First-principles data

When Sc6Cu4AlIn in I4/mmm is calculated with PET-OMAD-S (machine-learned potential), the atomic volume is 17.8 Å³ per atom.

We ran GFN1-xTB (tight binding) on Pb1 Si1 Sn8 in I-4 and found that its lowest optical-branch frequency at the BZ center (negative for an imaginary mode) is 31.34 cm^-1.

When Au1 Ba2 Cd3 Ge4 in C222 is calculated with PET-MAD-S 1.6 (machine-learned potential) (remark: without LO-TO splitting), the highest phonon wavenumber at q = 0 (without LO–TO splitting) is 203 cm^-1.

We ran PET-OMat-S (machine-learned potential) on WPtAg in P4/nmm (+2.4% biaxial strain in the (001) plane) and found that its atomic volume is 16.7 Å³ per atom.

When MgHgZn2S4 in P3m1 is calculated with MACE-MPA-0+D3(BJ) (machine-learned potential), the ΔHf is -0.84 eV atom⁻¹.

When Ga2 N2 Nb1 Zr3 in P3m1 is calculated with SevenNet-0 (machine-learned potential), the Hill shear modulus is 44.17 GPa, the aggregate Young's modulus Y (VRH) is 120.6 GPa, the single-crystal elastic constant C11 is 195.0 GPa, the single-crystal elastic constant C12 is 108.8 GPa, the single-crystal elastic constant C13 is 132.2 GPa and the single-crystal elastic constant C33 is 210.5 GPa.

We ran PBEsol on Cd4 Se5 Te1 Zn2 in P3m1 (at 0.5 GPa) and found that its lowest optical-branch frequency at the BZ center (negative for an imaginary mode) is 21.10 cm^-1.

We ran PET-MAD-S 1.6 (machine-learned potential) on Al1 Au2 Y2 in Cmmm and found that its atomic volume is 22.5 Å³ per atom.

When MAX-phase V2CGe (+2.25% shear strain between [1-100] and [11-20]) is calculated with r2SCAN, the DOS near EF (about ±0.2 eV) is 0.602 states/eV per atom, the strain energy is 1.684 meV/atom and the stress in shear is 2.040 GPa.

When Y4Se3SCl4 in Fmm2 is calculated with r2SCAN (remark: doubtful: it includes the strain energy of another functional's geometry), the alloy formation enthalpy from the Pmmn parent compounds YSCl and YSeCl is 3.347 meV/atom.

When Hf2 Ir1 in I4/mcm is calculated with r2SCAN, the lowest optical-branch frequency at the BZ center (negative for an imaginary mode) is 84.50 cm^-1.

When Ru5 V2 W1 in Fmm2 is calculated with HSE06, the ΔHf is -0.16 eV atom⁻¹.

We ran optB88-vdW on trigonal elemental selenium in P3_121 (+1.5% uniaxial strain along [1-100]) (remark: doubtful: it relaxed to a cell whose proportions differ from the given one's by over 8%) and found that its strain energy is 0.290 meV/atom and its axial stress under uniaxial loading (tensile positive) is 0.237 GPa.

When F1 I2 Y1 in P6_3/mmc (+3% biaxial strain in the (11-20) plane) is calculated with r²SCAN+D3(BJ)-ATM, the strain energy is 6.933 meV/atom and the avg. in-plane stress (+ = tension) is 1.173 GPa.

We ran r2SCAN on Ge1 Si1 Ti2 V2 in P4mm and found that its cell parameter a is 3.548 Å, its unit-cell edge length c is 6.987 Å, its density is 5.633 g/cm^3 and its mean nearest-neighbour distance is 2.554 Å.

When MgGa2Se4 (magnesium gallium selenide) in P-42m is calculated with r2SCAN, the Hill shear modulus is 22.55 GPa, the aggregate Young's modulus Y (VRH) is 57.77 GPa, the single-crystal elastic constant C11 is 66.96 GPa, the single-crystal elastic constant C12 is 46.50 GPa and the single-crystal elastic constant C13 is 28.58 GPa.

When C4 Mo3 Ti4 Zr1 in R3m is calculated with BEEF-vdW, the DOS near EF (about ±0.4 eV) is 0.876 states/eV per atom.

When Nb3Te in Pm-3n is calculated with LDA, the atomic volume is 17.5 Å³ per atom.

We ran HSE06 on CsRbK2Br4 in P2/m and found that its B0 is 13 GPa.

When Pb2 Se1 Sn2 Te3 in R-3m is calculated with MS1 (remark: doubtful: it includes the strain energy of another functional's geometry), the ΔHf is -0.33 eV atom⁻¹.

We ran PET-OMat-S (machine-learned potential) on Cu2AuSbSe4 in I-42m and found that its ΔHf is -0.12 eV atom⁻¹.

We ran r2SCAN on hexagonal lanthanum(III) oxide (-0.75% uniaxial strain along [1-100]) and found that its atomic volume is 16.4 Å³ per atom. Experiment gives unstrained La2O3 (Ia-3) a volume of 18.62 Å³/atom (diffraction).

We ran r2SCAN on La1 N4 Sr1 in C2 and found that its DOS near EF (about ±0.2 eV) is 0.503 states/eV per atom, its unscreened plasma energy averaged over polarisation directions is 4.701 eV and its mean ρ0 × λ over crystal directions is 11.93 10⁻¹⁶ Ω m².

We ran PET-OMAD-S (machine-learned potential) on Cs2HgGeSe4 in I-42m (-2.4% uniaxial strain along [110]) and found that its strain energy is 0.811 meV/atom and its axial stress under uniaxial loading (tensile positive) is -0.310 GPa.